hexagonal LaAlO3 (lanthanum aluminum oxide) (space group P-6m2, hexagonal) / DFT-PBEsol / V/N 16.3 Å^3/atom; vs measured: LaAlO3 (Pm-3m): volume 11.11 Å³/atom (diffraction)
2H-MoSSe (space group P63mc) / rev-vdW-DF2 / V/N 19.1 Å^3/atom
trigonal InGaP2 (space group P3m1, trigonal) / GFN1-xTB (tight binding) / V/N 24.1 Å^3/atom
CsCl-type ScMg / DFT-PBE / V/N 23.2 Å^3/atom